Computed values

At the DFT (LDA) level, zinc telluride in P6₃/mmc, #194 shows a volume of 22.0 A^3/atom. As measured, ZnTe (F-43m) has a volume of 28.22 Å³/atom (diffraction). At the DFT-PBEsol level, InB₄N₅ in Imm2, #44 (at 4.5 GPa) shows a calculated VBM–CBM gap of 1.72 eV. According to DFT-PBEsol, CdHgSe₂ in R3m, #160 has a volume of 28.5 A^3/atom. According to DFT-PBEsol, Zn₂BaSiGe in Imm2, #44 has an E_f of -0.31 eV/atom. At the LDA (VWN) level, GaZn₂EuSi in I4mm, #107 shows a DOS within ~0.2 eV of E_F of 0.654 states/eV per atom, a spin polarization around the Fermi energy of 68.29 % and a largest single-site spin moment (m_max) of 6.650 μ_B. At the DFT-PBEsol level, HfSnSi₂O₇ in C2, #5 shows a G_Hill of 62.44 GPa, a Hill-averaged Young's modulus of 160.1 GPa, a ν_H of 0.282, a longitudinal sound speed in the polycrystalline material of 6.092 km/s and an aggregate shear-wave velocity V_S of 3.356 km/s. According to hybrid DFT (HSE06), In2Ga2BAs5 in I-4m2 (+4.5% uniaxial strain along [110], other dimensions held) has a calculated VBM–CBM gap of 0.27 eV. According to DFT (r2SCAN), W₃Ti in Immm, #71 (on the lattice of TiCr3) has a lowest optical-branch frequency at the BZ center (negative for an imaginary mode) of 188.7 1/cm. At the hybrid DFT (HSE06) level, HfZrRu2Sn2 in P-4m2 shows a calculated VBM–CBM gap of 0.00 eV. At the DFT-PBEsol level, AlPd₃ in I4/mcm, #140 shows an E_f of -0.65 eV/atom. According to DFT (LDA), hexagonal boron nitride (+4.5% shear strain between [1-100] and [0001]) has a lowest optical-branch frequency at the BZ center (negative for an imaginary mode) of 49.95 1/cm. According to r²SCAN+D3(BJ), Ga₃Sr₂Ge in Pmm2, #25 has a DOS within ~0.2 eV of E_F of 0.271 states/eV per atom. At the DFT (r2SCAN) level, CuAu₂Pt₃ in P3̄m1, #164 shows a lowest optical-branch frequency at the BZ center (negative for an imaginary mode) of 27.29 1/cm. According to MS2, Zn₂MgSSe₂ in I4̄m2, #119 has a calculated VBM–CBM gap of 2.31 eV. According to PBEsol+D3, Ca₂SiF₈ in C2/m, #12 has a calculated minimum direct band gap of 7.141 eV. At the MS1 level, Si2CSn in Fmm2 (+3.6% biaxial strain in the (001) plane) shows a strain-induced change in total energy of 30.18 meV/atom and a mean biaxial stress (tension positive) of 7.018 GPa. At the hybrid DFT (HSE06) level, Zn₂Pd₃CdMg₂ in Immm, #71 shows a calculated VBM–CBM gap of 0.00 eV. According to hybrid DFT (HSE06), Ga₃AlAsBi₃ in Pmm2, #25 (on the lattice of Ga3AlAsSb3) has a calculated VBM–CBM gap of 0.00 eV. At the DFT (r2SCAN) level, ZnHg₂Mg₂S₅ in Cm, #8 shows an a-axis lattice constant of 13.35 Å, a lattice parameter b of 4.029 Å, a lattice constant c of 9.895 Å, a crystal density of 4.831 g/cm³, a ⟨d_NN⟩ of 2.425 Å and a conventional unit-cell parameter β of 119.2 degrees. According to hybrid DFT (HSE06), Hg₄Mg₂Se₃S₃ in P1, #1 has an E_f of -0.68 eV/atom. At the DFT-PBEsol level, NbTi₅C₂N₄ in Amm2, #38 shows a volume of 10.5 A^3/atom. According to DFT (r2SCAN), GeSnSTe in C2/m, #12 has a volume of 26.0 A^3/atom. At the vdW-DF3-opt2 level, CsCl-type barium telluride (remark: without LO-TO splitting) shows a highest-frequency Γ mode without LO–TO splitting of 74 1/cm. According to DFT (r2SCAN), AlScN₂ in P4̄m2, #115 has a volume of 12.4 A^3/atom.